Computed values

crystal, space group, system, method, remark, result, measured
TiZr2HfSi4O16, P-4m2, -, LDA, doubtful: it includes the strain energy of another functional's geometry, energy of mixing from ZrTiSi2O8 and HfZrSi2O8 in the I-4m2 structure 3.955 meV/atom, -
Ni2GaGeO6, R3, -, OFR2, -, density of states within about 0.4 eV of the Fermi level 0.222 states/eV per atom; spin polarisation near the Fermi level 99.65 %; largest spin moment on one atom 1.261 μB, -
AgSO4 (silver(II) sulphate), I-4, -, PBEsol, -, volume 13.9 Å³ per atom, -
BiCuBa (11-20), P-6m2, 4.6 Å film, r2SCAN+SOC, -, surface energy 0.60 J/m², -
CdAg2SiS3Se, Cm, -, r2SCAN+rVV10, -, hole mass (harmonic mean over directions) 1.008 m_e, -
K2CsAsO4 (100), I-42m, 15.9 Å film, LDA, doubtful: it includes the strain energy of another functional's geometry, surface energy 0.41 J/m², -
MoWTi2Te8, P-6m2, "neutral tellurium vacancy (site 1 of 4), 48-atom cell", rVV10, -, density of states within about 0.4 eV of the Fermi level 0.383 states/eV per atom, -
MoTiC (11-20), R3m, 6.0 Å film, HSE06, -, work function 3.33 eV, -
BaSnCuSe3, -, "(001) film, about 9 Å thick (on the ordered crystal's own axes), with Te for the outermost Se", r²SCAN, -, work function 4.91 eV, -
YBaNO (100), Pca21, 10.7 Å film, HSE06, -, calculated band gap 1.90 eV, -
2H-silver aluminium oxide (10-10), -, 10.0 Å film, HISS, -, calculated band gap 3.23 eV, "AgAlO2 (Pna21): optical gap = 2.95 eV (at an unstated temperature, on a powder)"
SrPd3P, C2/m, "Cd substituting for Pd (12-fold site), 1 in 18", LDA, doubtful: it includes the strain energy of another functional's geometry, substitution energy 0.85 eV, -
Ir2RuY4 (10-11), R-3m, 8.1 Å film, HSEsol, -, work function 2.68 eV, -
Pd3Te2, Cmcm, -, OFR2, -, density of states within about 0.2 eV of the Fermi level 0.610 states/eV per atom, -
stannite-type ZnCu2GeTe4, -, "substitutional magnesium impurity at the zinc site, 1 in 4", HSE06, -, calculated gap between filled and empty levels 0.474 eV, -
InGeO3 (10-10), P-31m, 18.5 Å film, HSE06, -, electron affinity 3.66 eV, -
AuNi2La2, Cmmm, -, PBEsol+DMFT, -, largest lasting moment of a d shell in the paramagnet 0.086 μB; largest instantaneous moment of a d shell 1.001 μB, -
CuAgHf2 (110), P4mm, 7.0 Å film, PBEsol, -, density of states within about 0.2 eV of the Fermi level 0.779 states/eV per atom, -
In2CoSc3, P4/mmm, -, vdW-DF2, doubtful: it includes the strain energy of another functional's geometry, energy of formation -0.32 eV per atom, -
PdZrSi, P-62m, -, PET-OMat-S (machine-learned potential), -, shear modulus (Hill average) 69.94 GPa; Young's modulus (Hill average) 181.7 GPa; elastic constant C11 227.8 GPa; elastic constant C12 107.5 GPa; elastic constant C13 117.5 GPa; elastic constant C33 213.8 GPa, -
TiWHf2C4 (11-20), R3m, 7.9 Å film, r2SCAN+SOC, doubtful: it includes the strain energy of another functional's geometry, surface energy 3.37 J/m², -
Cu2AgCo3, Pm, -, r2SCAN+rVV10, -, net moment 0.93 μB per atom, -
ZrCuTlSe3 (110), Cmcm, 7.4 Å film, HSE06, -, surface energy 0.35 J/m², -
La4NiGa3, Pmm2, "Y substituting for La (9-fold site), 1 in 16", AM05, doubtful: it includes the strain energy of another functional's geometry, substitution energy -0.22 eV, -
Rb2ReCl6, Fm-3m, "(111) surface, 23.0 Å film", PBEsol, not the ground state, calculated band gap 0.88 eV, -
Pt2Mo (100), Immm, 6.9 Å film, HSEsol+SOC, -, work function 5.01 eV, -
CaSnO3, R-3, "Cu substituting for Sn, 1 in 6", HSE06, -, calculated widest gap near the Fermi level 2.165 eV; calculated gap between filled and empty levels 0.000 eV; net spin moment of the cell 1 μB; largest spin moment on one atom 0.711 μB, "undoped CaSnO3 (R-3): band gap = 4.4 eV (powder, optical absorption)"
Rh3W, P63/mmc, "substitutional tantalum impurity at the tungsten site, 1 in 6", SOGGA, doubtful: it includes the strain energy of another functional's geometry, substitution energy -1.28 eV, -
TiSc3N4, Cmmm, "neutral scandium vacancy (site 1 of 2), 32-atom cell", r²SCAN, -, density of states within about 0.4 eV of the Fermi level 0.109 states/eV per atom, -
ZrSrPI (11-20), R3m, 8.1 Å film, r²SCAN, -, mean distance to the nearest neighbour 2.738 Å; distance between the film's outermost nuclei 7.138 Å; shortest distance between two atoms 2.486 Å, -
CaCu12, C2/m, "neutral C interstitial, 26-atom cell, Ca-rich", PBEsol, -, defect formation energy 2.00 eV, -
TaScC2, Pmmn, -, revTPSS, doubtful: it includes the strain energy of another functional's geometry, energy of formation -0.82 eV per atom, -